| crystal | space group | system | theory | result | measured |
|---|---|---|---|---|---|
| WRuAg₂ | Cmcm | on the lattice of WRuIr2 | HSE06 hybrid DFT | DOS near E_F (about ±0.2 eV) 0.537 states/eV per atom | - |
| Zr₂SnS₂Se₄ | P3m1 | - | rVV10 | formation energy per atom -1.1 eV atom⁻¹ | - |
| Mo₂RuIr₅Al₄ | I4/mmm | -0.8% uniaxial strain along [100] | r2SCAN meta-GGA | DOS near E_F (about ±0.4 eV) 0.288 states/eV per atom; energy difference ΔE with respect to the unstrained lattice 1.040 meV per atom; uniaxial tensile stress (negative in compression) -3.004 GPa | - |
| Hf3ZrSn2 | P-4m2 | -1% biaxial strain in the (001) plane | r2SCAN meta-GGA | strain component in the direction normal to (001) 0.788 % | - |
| NbMoSi4C6 | P3m1 | - | GGA-PBEsol | DOS near E_F (about ±0.4 eV) 0.343 states/eV per atom; spin polarization near E_F 0.75 %; largest local magnetic moment (spin contribution) 0.119 Bohr magnetons | - |
| ScAlTa₂O₈ | Cmmm | - | PBEsol0 | theoretical E_g (direct) 4.696 eV | - |
| Co₂N | Pnnm | +3.6% shear strain between [010] and [100] | PET-OMat-S (machine-learned potential) | energy difference ΔE with respect to the unstrained lattice 5.957 meV per atom; σ_shear 5.696 GPa | - |
| Fe₃Ge | Pm-3m | - | GGA-PBEsol | DOS near E_F (about ±0.2 eV) 0.764 states/eV per atom; Fermi velocity averaged over the Fermi surface 2.415 10⁵ m/s; spin polarization near E_F -64.02 %; largest local magnetic moment (spin contribution) 2.140 Bohr magnetons | ordered moment 2.2 μB (for Fe, magnetization and Mossbauer spectroscopy) |